Calculated properties

Within HSE06 hybrid DFT, Cd2Ta2O7 (Fd-3m) is found to have a calculated bandgap energy of 3.65 eV. Experimentally, it has a band gap of 3.35 eV. Ba2ScSbO6 (Fm-3m) was studied in DD-r²SCANH with spin-orbit coupling, where its calculated bandgap energy equals 6.44 eV. Experiment gives Ba2ScSbO6 (Fm-3m) a band gap of 4.2 eV (powder, diffuse reflectance). Within HSE06 hybrid DFT, BaDyCuTe3 (Cmcm) (remark: 4f levels left out) is found to have a calculated bandgap energy of 1.17 eV. NaZn2InTe4 (I-4) was studied in HSE06 hybrid DFT, where its calculated bandgap energy equals 1.50 eV. Sn2P2S6 (R-3) was studied in HSE06 hybrid DFT, where its calculated bandgap energy equals 2.09 eV. CuBe2GaS4 (I-42m) was studied in r2SCAN meta-GGA, where its calculated bandgap energy equals 2.48 eV. NdGeF (Cmcm) was studied in HSE06 hybrid DFT (remark: 4f levels left out), where its calculated bandgap energy equals 0.00 eV. Within HSE06 hybrid DFT, AgGaO2 (Pna21) is found to have a calculated bandgap energy of 1.86 eV. When AgGaO2 (Pna21) is measured, the band gap is 2.1 eV (β). Within DD-RSH-CAM, Al10Si2O19 (Pm) is found to have a calculated bandgap energy of 8.39 eV. Li2ZnSiTe4 (I-4) was studied in r²SCAN+rVV10, where its calculated bandgap energy equals 1.90 eV. LuCu4Be (R3m) was studied in r2SCAN meta-GGA, where its calculated bandgap energy equals 0.00 eV. Within HSE06 hybrid DFT, Ba4In2O7 (P21/c) is found to have a calculated bandgap energy of 3.73 eV.